First-principles data

According to GW (G0W0@PBEsol), B$_2$Cl$_3$I$_3$ in P-6, hexagonal (P = 1 GPa) has a calculated smallest valence-to-conduction band gap at the same k-point of 4.673 eV. At the HSE06 hybrid DFT level, Ba$_3$WO$_6$ in Fm-3m, cubic (P = 15 GPa) shows a calculated smallest valence-to-conduction band gap at the same k-point of 4.050 eV and a directionally averaged hole effective mass (harmonic mean) of 0.653 mₑ. At the HISS level, C14H8Se2 in Pbca (at 4 GPa) shows a calculated smallest valence-to-conduction band gap at the same k-point of 3.039 eV and a directionally averaged hole effective mass (harmonic mean) of 0.918 mₑ. At the r2SCAN meta-GGA level, Sc$_3$SbIn$_2$F$_{14}$ in Imm2, orthorhombic shows a calculated smallest valence-to-conduction band gap at the same k-point of 4.145 eV. According to DD-PBE0, GaAlPAs in P3m1, trigonal ((0001) in-plane biaxial strain of +1.5%) has a calculated smallest valence-to-conduction band gap at the same k-point of 1.482 eV. According to evGW0@r2SCAN, cubic perovskite PbSnO$_3$ in Pm-3m, cubic has a calculated smallest valence-to-conduction band gap at the same k-point of 4.035 eV and a median optical transition energy of 7.730 eV. As measured, PbSnO3 (Fd-3m) has a band gap of 2.8 eV (powder, UV-vis diffuse reflectance). According to r2SCANh, CsBi$_2$NbSe$_6$ in C2/m, monoclinic has a calculated smallest valence-to-conduction band gap at the same k-point of 1.296 eV. According to HSE06 hybrid DFT, MgHg$_2$S$_3$ in Cc, monoclinic has a calculated smallest valence-to-conduction band gap at the same k-point of 1.639 eV. According to TASK, Cu$_2$Al$_4$AsPSe$_4$ in C222, orthorhombic has a calculated smallest valence-to-conduction band gap at the same k-point of 1.741 eV. At the PBEsol+D3 level, Ga$_7$AlSe$_5$S$_3$ in P3m1, trigonal (+4.5% shear deformation between [1-100] and [11-20]) shows a calculated smallest valence-to-conduction band gap at the same k-point of 1.218 eV. According to TASK, K2PdHg2Cl8 in C2/m (+1.5% biaxial strain in the (100) plane) has a calculated smallest valence-to-conduction band gap at the same k-point of 2.308 eV. At the N12-SX level, Sr5N2Se2 in C2/m shows a calculated smallest valence-to-conduction band gap at the same k-point of 1.665 eV. At the sX-LDA level, H6SeSBr2 in R3m (+1% biaxial strain in the (0001) plane, other dimensions held) shows a calculated smallest valence-to-conduction band gap at the same k-point of 5.073 eV. At the AM05 level, Lu$_2$S$_3$ in Fddd, orthorhombic shows a calculated smallest valence-to-conduction band gap at the same k-point of 1.600 eV. According to HSE06 hybrid DFT, BaCu$_2$SnS$_4$ in I222, orthorhombic (P = 4 GPa) has a calculated smallest valence-to-conduction band gap at the same k-point of 1.849 eV. As measured, BaCu2SnS4 (trigonal, P31) at ambient pressure has a band gap of 1.96 eV. According to HSE06 hybrid DFT, AlVO$_4$ in Cmcm, orthorhombic has a calculated smallest valence-to-conduction band gap at the same k-point of 4.705 eV.